Computed values

formula; symmetry; system; functional; remark; result; lab value
In₂Mg₃Se₆; #166; -; r2SCAN+rVV10; -; "density 4.78 g/cm³; decomposition energy (negative if stable) 12 meV/atom; cohesive energy E_c 3.55 eV per atom"; -
ordered In₂Se₀.₅S₂.₅; #59; -; HSE; -; computed smallest direct gap 1.26 eV; -
Cu₇Ga₈LiO₁₆; #1; -; r²SCAN; -; formation enthalpy -1.4 eV per atom; -
CNTi₆; #163; -; GGA-PBEsol; -; "density 4.73 g/cm³; decomposition energy (negative if stable) 63 meV/atom; D(E_F) 0.87 per eV per atom"; -
In₅O₁₂Sc₃; #230; -; HSE; -; computed smallest direct gap 3.30 eV; -
delta′-NbN; P63/mmc; -; r²SCAN; -; volume per atom 11 Å³ per atom; volume = 10.55 Å³/atom (diffraction)
FeGe₂O₆Zn; #15; -; r2SCAN+U (on a learned potential's structures, which DFT didn't relax again where its forces were small, with any size correction from that potential's own relaxations); -; copper interstitial migration energy along the most favorable pathway 1.095 eV; -
zinc phosphorus triselenide; #12; -; r2SCAN+rVV10; -; net spin moment 0.0 Bohr magnetons per atom; -
aluminium sulfide; #167; -; G0W0 from r2SCAN; -; "computed direct QP gap (G₀W₀+SOC) 4.17 eV; computed G₀W₀+SOC gap difference E_g(direct) − E_g(fundamental) 0.31 eV"; -
BiGa₈O₂₄V₇; #164; -; r2SCAN+U; the magnetic order is undecided; "highest magnetic moment on any atom 1.62 Bohr magnetons; magnetization 0.38 T; energy gain of the FM state over the most stable alternative spin configuration 0.0 meV per magnetic atom"; -
NbSe₅; #63; (041)-oriented surface; r2SCAN+D4; -; E_surf 0.2 J/m^2; -
Pd₂SbSc; #225; -; r²SCAN; -; computed E_g 0.0 eV; -